Tb4Fe2O9 (P21/c) by HSE06 hybrid DFT (remark: 4f levels left out) => calculated least direct gap 4.12 eV
Ge(SeO₃)₂ (P3̄, trigonal) by r2SCAN+rVV10 => calculated least direct gap 3.41 eV; vs experiment: Ge(SeO3)2 (P21/c): band gap 5.27 eV (powder, optical diffuse reflectance)
Cs2W3Mo3Te3Se3 (P-6) by r2SCAN+rVV10 => calculated least direct gap 0.44 eV
CuGaOS (P2₁/c, monoclinic) by HSE06 hybrid DFT => calculated least direct gap 1.50 eV
AuInO₂ (R3̄m, rhombohedral) by HSE06 hybrid DFT => calculated least direct gap 2.50 eV, calculated band gap with spin-orbit coupling 0.99 eV, density 9.68 g/cm³, energy above competing phases 23 meV/atom
ZnBe₁₅O₁₆ (P4̄m2, tetragonal) by HSE06 hybrid DFT => calculated least direct gap 4.02 eV
MgB₂S₄ (Imma, orthorhombic) by HSE06 hybrid DFT => calculated least direct gap 2.85 eV
BaRuO₄ (Pnma, orthorhombic) by HSE06 hybrid DFT => calculated least direct gap 2.47 eV
ilmenite-type KSbO₃ by HSE06 hybrid DFT => calculated least direct gap 4.92 eV
GeS₂ (I4̄2d, tetragonal) by HSE06 hybrid DFT => calculated least direct gap 3.88 eV, density 3.07 g/cm³, energy above competing phases 29 meV/atom; vs experiment: GeS2 (orthorhombic, Fdd2): density 3.01 g/cm³ (298 K)
In2Al3BiSb4 (R3m) by HSE06+D3 => calculated least direct gap 1.04 eV, energy above competing phases 42 meV/atom
B₃N₃H₂ (P2₁/m, monoclinic) by HSE06 hybrid DFT => calculated least direct gap 5.66 eV
K₄Ba₂Y₂Se₆IBr (Pm, monoclinic) by HSE06 hybrid DFT => calculated least direct gap 2.85 eV
Ca₇Ge₄Cl₂₈ (P1̄, triclinic) by HSE06 hybrid DFT => calculated least direct gap 5.03 eV
Ba₃Dy₂Zn₂As₂O₅ (P4₂/mnm, tetragonal) by HSE06 hybrid DFT (remark: 4f levels left out) => calculated least direct gap 0.69 eV
SnO (R-3) by r2SCAN meta-GGA => calculated least direct gap 2.08 eV; vs experiment: SnO (P4/nmm): smallest direct gap 2.27 eV
Cu₂Se (P2₁/c, monoclinic) by HSE06 hybrid DFT => calculated least direct gap 1.04 eV; vs experiment: Cu2Se (fluorite, Fm-3m): band gap 1.2 eV (300 K, direct, uncertain)
In2SeS2 (R-3m) by HSE06 hybrid DFT => calculated least direct gap 1.40 eV
Li₄MgPtS₄ (C2/m, monoclinic) by HSEsol => calculated least direct gap 2.81 eV, calculated band gap with spin-orbit coupling 2.21 eV, density 3.57 g/cm³, energy above competing phases 123 meV/atom
CdZn₂Sb₃ (P2₁/c, monoclinic) by HSE06 hybrid DFT => calculated least direct gap 0.72 eV
RuAsSe (P2₁/c, monoclinic) by HSE06 hybrid DFT => calculated least direct gap 1.60 eV
TmHO (Pnma, orthorhombic) by HSE06 hybrid DFT (remark: 4f levels left out) => calculated least direct gap 4.71 eV, calculated band gap with spin-orbit coupling 4.00 eV
YMg5Al9C10 (Cm) by r2SCANh => calculated least direct gap 2.32 eV, calculated band gap with spin-orbit coupling 2.21 eV, density 3.22 g/cm³, energy above competing phases 40 meV/atom
Mo₃Sb₅Te₂ (I4/mmm, tetragonal) by HSE06 hybrid DFT => calculated least direct gap 1.35 eV
NiAs-type MnSe (P6₃/mmc, hexagonal) by HSE06 hybrid DFT => calculated least direct gap 2.65 eV, calculated band gap with spin-orbit coupling 2.00 eV; vs experiment: MnSe (F-43m): band gap 3.4 eV (film); MnSe (NaCl type, Fm-3m): band gap 2.5 eV
Ca₃LaHfTaO₉ (P2₁/c, monoclinic) by HSE06 hybrid DFT => calculated least direct gap 5.14 eV
Y₂CF₂ (P6₃mc, hexagonal) by HSE06 hybrid DFT => calculated least direct gap 1.86 eV
ZnGaGeN₃ (Cc, monoclinic) by HSE06 hybrid DFT => calculated least direct gap 3.22 eV, calculated band gap with spin-orbit coupling 3.22 eV, density 6.07 g/cm³, energy above competing phases 11 meV/atom; vs experiment: ZnGaGeN3 (alloy, P63mc): band gap 3.03 eV (diffuse reflectance)
Al₂WSiON₄ (P3m1, trigonal) by HSE06 hybrid DFT => calculated least direct gap 3.14 eV
Ga3O4 (C2/m) by HSE06 hybrid DFT => calculated least direct gap 4.02 eV
SrHg₃Ti₄O₁₂ (R3̄, rhombohedral) by r2SCAN meta-GGA => calculated least direct gap 2.47 eV
HgSnSe2 (P3m1) by HSE06 hybrid DFT => calculated least direct gap 0.56 eV